| Formula | Space group | Case | Theory | Remark | Result | lab value |
|---|---|---|---|---|---|---|
| wurtzite AlAs | - | under uniaxial strain of +2% in the [0001] direction, other dimensions fixed | GW (G0W0@PBE) | - | calculated band gap 2.18 eV | unstrained AlAs (F-43m): band gap 2.16 eV |
| Co1 In2 | Cmc21 | at 7.5 GPa | r2SCAN | - | density 8.583 g/cm³; mean distance to the nearest neighbour 2.516 Å; shortest distance from Co to another atom 2.500 Å | Co1 In2 (CuMg2 type, Fddd) at ambient pressure: density 8.68 g/cm³ |
| H1 S1 Sc1 Se1 | Cmc21 | - | HSE06+D3(BJ) | doubtful: the result may have an error that comes from the set-up or the analysis | onset of strong absorption (10 per μm) 3.081 eV; reflectance at 589 nm 18.67 %; refractive index at 589 nm 2.522; extinction coefficient at 589 nm 0.000; refractive index at 193 nm 1.749; extinction coefficient at 193 nm 1.404 | - |
| YCuO3 | R-3c | +1.6% biaxial strain in the (0001) plane, other dimensions held | HSE12s | - | calculated band gap 0.00 eV | - |
| S4 Se4 Ti1 Zr3 | P3m1 | at 1 GPa | rev-vdW-DF2 | - | calculated band gap 0.00 eV | - |
| Ni1 P3 Si2 | Cm | Imm2 configuration | r2SCAN+rVV10 | - | density of states within about 0.4 eV of the Fermi level 0.247 states/eV per atom | - |
| Cr4 Ta3 | I4/mmm | - | PBEsol | - | bulk modulus 241 GPa | - |
| Au1 S1 | Fm-3m | - | RPA@r2SCAN | - | formation energy 0.22 eV/atom | - |
| Ba2 H3 In3 Si3 Sr1 | R3 | - | HSE06 | - | calculated band gap 0.97 eV | - |
| NaSr2Fe2N3 | Cc | - | PET-OMat-S (machine-learned potential) | - | lowest optical phonon at the zone centre (negative if imaginary) 81.22 cm⁻¹ | - |
| Bi1 Ge1 Rb1 | P63mc | - | SCAN | - | formation energy -0.21 eV/atom | - |
| CaZrN2 | R-3m | - | PBEsol | - | hole mass (harmonic mean over directions) 0.398 m_e; shear modulus (Hill average) 132.6 GPa; Young's modulus (Hill average) 317.7 GPa; elastic constant C11 378.0 GPa; elastic constant C12 88.02 GPa | - |